DFT results

crystal; symmetry; case; theory; remark; volume [Å³ per atom]; measured
Co4InNi; P-6m2; -; PET-OMat-S (machine-learned potential); -; 12.8; -
In2S5Sc2Se; Cm; -; rev-vdW-DF2; -; 23.9; -
F3In2; C2/m; -; DFT (PBEsol); -; 18.0; -
CrCoPt6; P4mm; -; DFT (r2SCAN); -; 14.7; -
InPt2Zr; P4_2/mmc; -; r2SCAN+SOC; -; 18.4; -
BiS2; C2/m; -; r2SCAN+D3(BJ); -; 24.0; -
Ag2AsScSe4; Imma; -; DFT (r2SCAN); -; 21.7; -
GaInN2; P-3m1; -; DFT-LDA; -; 12.7; -
AlPbY4Zn4; P4/m; -2.4% biaxial strain in the (100) plane; DFT (r2SCAN); -; 21.7; -
NbO; P4/nmm; -; DFT-LDA; -; 11.1; NbO (Pm-3m): volume 12.44 Å³/atom (diffraction)
Cd2SSe; P4/mmm; -; AM05; -; 21.2; -
O4TaTl; P2/c; -; DFT (PBEsol); -; 12.8; -
MoSe3Ta2Te3; P3m1; -; DFT-LDA; -; 22.7; -
PtAu15; P-6m2; -; SevenNet-l3i5 (machine-learned potential); -; 18.0; -
Kr; P6_3/mmc; -; MACE-MPA-0+D3(BJ) (machine-learned potential); -; 50.4; -
Rh2PbAs; Pmc21; -; hybrid DFT (HSE06); -; 17.8; -
As2Ga5N2P; R3m; -1.6% biaxial strain in the (0001) plane; DFT (PBEsol); -; 17.0; -
CSi8Sn; R3m; -; MACE-MPA-0 (machine-learned potential); -; 19.8; -
3R-Se2Ta; -; at 8 GPa; rev-vdW-DF2; -; 19.6; Se2Ta (P63/mmc) at ambient pressure: volume 21.58 Å³/atom (diffraction)
Hf3TiC2S2; P-3m1; +2.4% biaxial strain in the (0001) plane; DFT (PBEsol); -; 14.3; -
Cu6Hf2ZrAs6; P-31m; -; DFT (r2SCAN); -; 17.0; -
Mo2Ta; Fd-3m; -; DFT (PBEsol); -; 16.6; -
C5H5Cl3GaN; P2_1/c; -; HSE06+D3(BJ); -; 14.7; volume 14.96 Å³/atom (123 K, diffraction)
In5PAs3Sb; Imm2; -; DFT (PBEsol); -; 28.8; -
AlFeLi2O4; Pmn2_1; -; rSCAN; -; 10.4; -
Ta2MoWSi2C6; Cm; +2.4% biaxial strain in the (001) plane; SevenNet-l3i5 (machine-learned potential); -; 13.1; -
Cd2Se7Zn5; R3m; -; DFT (r2SCAN); -; 24.4; -
HgMg2Zn2SeTe4; Cm; +2% biaxial strain in the (010) plane; PET-OMAD-S (machine-learned potential); -; 30.8; -
Ta5Pd2; I4/mmm; -; DFT (r2SCAN); -; 17.1; -
MnP2Sr; I4/mmm; at 1.5 GPa; DFT (PBEsol); -; 18.2; -
CoPd7Pt; Imm2; spins alternating (001) planes; DFT (PBEsol); -; 14.2; -
CoAuAgIn; F-43m; -; BLYP; not the ground state; 18.4; -